DFT results

Task: estimate the GGA-PBEsol result for a neutral Ti-site vacancy (VTi) (site 2 of 2) in ordered Hf0.25Zr0.25Ti0.5O2 [I-4m2, No. 119] (36-site supercell).
Answer: average outward displacement of the defect's nearest neighbors 0.202 Å and greatest distance moved by any host atom 0.304 Å

Task: estimate the r²SCAN result for the ordered Sn0.5Ge0.5S0.5Se0.5 (11-20) surface [R3m, No. 160] (4.0 Å thin film).
Answer: mean nearest-neighbour (NN) spacing 2.540 Å, slab thickness d between the centres of the outermost atoms 2.120 Å and shortest nearest-neighbor distance 2.520 Å

Task: estimate the PET-MAD-S 1.6 (machine-learned potential) result for Si8GeCSn6 [Amm2, No. 38].
Answer: bulk modulus B_0 69 GPa

Task: estimate the PBE+D3(BJ) result for a neutral Li interstitial (Li_i) in ordered In0.5Al0.5N [P3m1, No. 156] (36-atom host supercell, chemical potentials taken from the elemental phases) (remark: doubtful: it includes the strain energy of another functional's geometry).
Answer: defect formation energy 0.86 eV

Task: estimate the AM05 result for Tl2TiF6 [P-3m1, No. 164].
Answer: enthalpy of formation -2.69 eV per atom

Task: estimate the HSE06@PBE result for polar orthorhombic zirconia.
Answer: calculated energy band gap 5.89 eV
As measured, ZrO2 (phase not stated) has a band gap of 5.68 eV.

Q: What does LDA give for Sb incorporated on the Sn sublattice (SbSn) in ordered Sn0.25Si0.25Ge0.5 [P3m1, No. 156] (doped at 1 in 9, biaxially strained by +2% in the (0001) plane)?
A: The cell length a is 4.146 Å, the lattice parameter c is 6.699 Å, the average distance from the dopant site to its 4 nearest neighbors is 2.620 Å and the volume change per atom is -0.004 %.

Task: estimate the PET-OMat-S (machine-learned potential) result for Zr incorporated on the Y sublattice (ZrY) in yttrium orthoaluminate [Imma, No. 74] (1 in every 8 substituted).
Answer: substitutional energy 1.90 eV

Task: estimate the SevenNet-l3i5 (machine-learned potential) result for a neutral C interstitial in Cu [Fm-3m] (27-atom cell, from the pure elements).
Answer: defect formation energy 2.75 eV

Task: estimate the PET-OMat-S (machine-learned potential) result for Ga substituting for Si (next to 4 Si and 4 Ti) in ZrTi3Si8 [Amm2] (1 in 24).
Answer: substitutional energy 0.15 eV

Task: estimate the r²SCAN result for a neutral Sr-site vacancy (VSr) in strontium nitride chloride [R-3m, No. 166] (+1% biaxial strain in the (0001) plane, 28-atom supercell).
Answer: total spin magnetic moment of the cell 2 μB and highest spin magnetic moment among all atomic sites 0.421 μB

Q: What does PBE+D3(BJ) give for a 2D sheet of Bi2InSbS2Te4 [Pm, No. 6] (3L) (remark: doubtful)?
A: The E_vac − E_VBM is 4.79 eV.

Task: estimate the HSE06@PBE result for the CuPt-ordered GaP0.5As0.5 (11-20) surface (5.9 Å thin film).
Answer: E_vac − E_VBM 5.54 eV

Q: What does rev-vdW-DF2 give for SnBiSbSe4 [R3m, No. 160]?
A: The cell length a is 4.140 Å and the lattice parameter c is 39.59 Å.

Task: estimate the PBE+D3(BJ) result for ordered Cd0.25Zn0.75Se0.5Te0.5 [Cmm2, No. 35].
Answer: directionally averaged hole effective mass (harmonic mean) 0.166 m₀

Task: estimate the LDA result for a neutral Sn-site vacancy (VSn) (next to 3 Ca and 6 Cd) in CaCdSn [P31m, No. 157] (27-atom host supercell, chemical potentials taken from the elemental phases).
Answer: defect formation energy 1.55 eV

Task: estimate the SevenNet-l3i5 (machine-learned potential) result for the Ru2ZnGe (110) surface [P4/mmm, No. 123] (8.4 Å thin film).
Answer: surface energy per unit area 1.48 J/m²

Task: estimate the HSE06@PBE result for the chalcopyrite In0.5Ga0.5P (110) surface (8.0 Å thin film).
Answer: calculated direct band gap 2.291 eV
As measured, bulk In0.5Ga0.5P (alloy, F-43m) has a band gap of 1.9 eV (298 K, direct, random alloy (disordered Ga/In)).

Task: estimate the MACE-MPA-0 (machine-learned potential) result for a neutral Y vacancy in YAgMg [P31m] (27-atom cell, from the pure elements).
Answer: defect formation energy 0.74 eV

Q: What does MACE-MPA-0+D3(BJ) (machine-learned potential) give for Ti incorporated on the Ga sublattice (TiGa) in K2NaGaAs2 [C2/c, No. 15] (1 in every 4 substituted)?
A: The substitutional energy is -0.63 eV.

Task: estimate the GGA-PBE result for GaInO3 [R3c, No. 161].
Answer: average volume per atom 11.6 Å³ per atom
In the lab, GaInO3 (P63/mmc) shows a volume of 11.42 Å³/atom (diffraction).

Task: estimate the MEAM (force field) result for MnFe2Ni3 [P2/m, No. 10].
Answer: Hill shear modulus 38.71 GPa, E_VRH 108.0 GPa, Poisson's ratio (Hill) 0.395, speed of sound (longitudinal, polycrystalline) 5.219 km/s, polycrystalline transverse sound velocity 2.173 km/s and Θ_D (elastic) 323.6 K

Q: What does GGA-PBE give for the (001) surface of epsilon-FeSi [P213] (20.0 Å film) (remark: doubtful)?
A: The electron work function is 4.56 eV.

Q: What does GGA-PBE give for the Sn2Sb2Se5 (010) surface [Cm, No. 8] (11.8 Å thin film)?
A: The E_vac − E_CBM is 3.78 eV.